Simulation summary

Crystal & Symmetry & Case & Method & Remark & Result & expt. \\
\hline
Rb5Ce2GdS8 (110) & C2/m, #12 & - & r²SCAN+rVV10 & - & surface energy 0.54 J/m2 & - \\
L12 Ni3Pd (110) & - & - & r2SCAN & - & work function 4.54 eV & - \\
RbCa2Th2Ti4VO16 & P21/c & - & r2SCAN & - & mean surface energy of the equilibrium shape 0.62 J/m²; share of the equilibrium shape on its main form of face 65 %; flatness of the equilibrium shape 3.57; elongation of the equilibrium shape 1.02; sphericity of the equilibrium shape 0.70; formation energy of a 5 nm particle -3.316 eV per atom & - \\
PtRuP8F24 & Amm2 & (010) surface & r²SCAN+rVV10 & - & surface energy 0.09 J/m2 & - \\
W9C4 & R32 & - & r2SCAN & - & density 17.06 g/cm³; energy above competing phases 119 meV/atom; cohesive energy 7.85 eV/atom; states at Fermi level 0.39 per eV per atom & - \\
TiRu4AlGe2 & I4/mmm & (101) surface, slab: large & r2SCAN & - & adsorption energy of C by r2SCAN 1.94 eV; adsorption energy of O by r2SCAN -1.14 eV; adsorption energy of C less that of O by r2SCAN 3.08 eV & - \\
Ba5AcZn2Ta4O18 & P2/m, #10 & - & r2SCAN & - & energy above competing phases 47 meV/atom; states at Fermi level 0.29 per eV per atom & - \\
α-Ga2O3 (10-11) & - & - & r2SCAN & - & surface energy 1.62 J/m2 & - \\
Mg2SnGeP4 (210) & Pc, #7 & - & r²SCAN+rVV10 & - & surface energy 0.84 J/m2 & - \\
Mo3NH3 & P-3m1, #164 & - & r2SCAN & - & volume 8.8 Å³/atom & - \\
CsCu4P2 & R-3m & - & r2SCAN & - & bulk modulus 70 GPa & - \\
KTi3N4 & P3m1, #156 & - & r2SCAN & - & net moment 0.00 μB/atom & - \\
YRh2As & Pnma & - & HSE06 & - & theoretical band gap 0.00 eV & - \\
SiTe2 & R3, #146 & - & HSE06 & - & theoretical band gap 1.95 eV & - \\
ThPd2Ge2 & I4/mmm & (112) surface, sites: 2 & RPA, on RPBE's structures & - & adsorption energy of CO in the RPA -0.67 eV & - \\
Sn2SbAs (01-12) & R-3m, #166 & - & r²SCAN+rVV10 & perhaps lowered by a distortion & surface energy 0.50 J/m2 & - \\
Ta3SnB & Cmcm & - & r2SCAN & - & density 13.79 g/cm³; energy above competing phases 142 meV/atom; cohesive energy 6.93 eV/atom; states at Fermi level 0.44 per eV per atom & - \\
InAl2Sb3 & Cc, #9 & - & r²SCAN+rVV10 & - & density 4.80 g/cm³; energy above competing phases 1 meV/atom; cohesive energy 3.31 eV/atom & - \\
TlIn5GaO9F3 & P1 & - & G0W0@r²SCAN & - & theoretical excess of the least direct gap over the band gap by G0W0, before the exciton 0.06 eV & - \\
Sr4Sm4Ga3AlO16 & P1, #1 & - & rev-vdW-DF2 & - & density 6.21 g/cm³; energy above competing phases 10 meV/atom & - \\
Zn4Te3Se & P-43m, #215 & - & derived from a search for surface states (r²SCAN+rVV10) & - & share of the crystal's semilocal gap that the face keeps 100 % & - \\
Ti2GeO6 & I41/amd & - & r2SCAN & - & energy of formation -2.78 eV/atom & - \\
CaMgGa4Te8 & P-4, #81 & - & r2SCAN & - & theoretical band gap 1.89 eV & - \\
LiAlSi2As4 & Pmn2_1, #31 & - & r2SCAN & - & shear modulus 36 GPa; Young's modulus 90 GPa & - \\
Fe6Ga2B & P-62m, #189 & - & r2SCAN & - & largest atomic moment 2.70 μB; magnetisation 1.68 T; size of the spin polarisation at Fermi level 71 %; lead of parallel spins over the best other order 42 meV per magnetic atom & - \\
Mo7TcGe8Si8 & I4mm & - & r2SCAN & - & density 7.70 g/cm³; energy above competing phases 54 meV/atom; cohesive energy 5.02 eV/atom; states at Fermi level 0.19 per eV per atom & - \\
TlYTeSe & R-3m, #166 & - & HSE06 & - & theoretical least direct gap 2.19 eV; theoretical band gap with spin-orbit coupling 1.24 eV & - \\
LaWN3 (100) & Pna2_1, #33 & - & r2SCAN & - & surface energy 1.54 J/m2 & - \\
Cs8Zr4Ti6Ge6O35Te & P1, #1 & - & r2SCAN & - & density 4.42 g/cm³; energy above competing phases 42 meV/atom; cohesive energy 5.69 eV/atom & - \\
paramontroseite VO2 & - & - & r2SCAN & - & theoretical least direct gap 0.59 eV & - \\
La3AsS2 & I4/mmm, #139 & - & a learned potential, at 300 K with vibrations, on a structure that the potential relaxed and DFT didn't & - & volume at 300 K with vibrations by a learned potential 26.37 Å³ per atom & - \\
Y2S3 & Fddd, #70 & nonmagnetic calculation & r2SCAN & - & volume 26.1 Å³/atom & Y2S3 (P21/m): volume 23.57 Å³/atom (293 K, diffraction) \\